Simulation summary

crystal	symmetry	system	method	remark	result	measured
InGaN2	P3m1	-3% biaxial strain in the (11-20) plane	DFT-PBE	doubtful: the gap is so narrow that the bands may be inverted	mean electron mass 0.06 m_e	-
tetragonal cuprous sulfide	-	uniaxial [110] strain of +1%, laterally clamped	DFT-r2SCAN	-	mean electron mass 0.28 m_e	-
tetragonal InAgO	No. 123	-	MACE-MPA-0 (machine-learned potential)	-	bulk modulus 83 GPa	-
orthorhombic TiNbO4	No. 31	-	DFT-PBEsol	-	volume 11.0 Å³/atom	-
La2LuAlO6	Pm	-	DFT-PBEsol	-	volume 15.7 Å³/atom	-
rhombohedral GeBi2Se4	No. 166	-	PET-MAD-S 1.6 (machine-learned potential)	doubtful: it includes the strain energy of another functional's geometry	energy of formation -0.03 eV/atom	-
cubic Sr2ZrFeO6	No. 225	uniaxial strain ε = -0.8% along [110]	DFT-PBEsol	-	calculated band gap 0.00 eV	-
orthorhombic PbSrTi2O6	No. 38	-	MACE-MPA-0 (machine-learned potential)	-	volume 12.7 Å³/atom	-
NbW2Re	P4mm	-	DFT-PBEsol	-	density 16.97 g/cm³; mean distance to the nearest neighbour 2.729 Å; lattice constant a 3.158 Å; lattice constant c 6.346 Å; mean distance from the Re site to its 8 nearest neighbours 2.737 Å	-
hexagonal KAs4O6I	No. 191	-	DFT-PBEsol	-	mean electron mass 0.38 m_e	-
Y2ScBN4	Cm	-	DFT-PBE	-	hole mass (harmonic mean over directions) 1.788 m_e	-
tetragonal ordered Mg0.5Cd0.5Te	No. 115	-	DFT-PBE	-	energy of formation -0.67 eV/atom	-
CaMg2PBi	P3m1	+3.6% biaxial strain in the (11-20) plane	LAK	doubtful	mean electron mass 0.15 m_e	-
tetragonal aluminium phosphate	No. 82	-	SevenNet-0 (machine-learned potential)	-	volume 16.2 Å³/atom	AlPO4 (P3221): volume 12.88 Å³/atom (298 K, diffraction)
rhombohedral BaSrNI	No. 160	-	HSE06@PBE	-	calculated band gap 2.58 eV	-
tetragonal Ag2CdGeSe4	No. 121	-	DFT-r2SCAN	without LO-TO splitting	top optical phonon 267 cm-1	-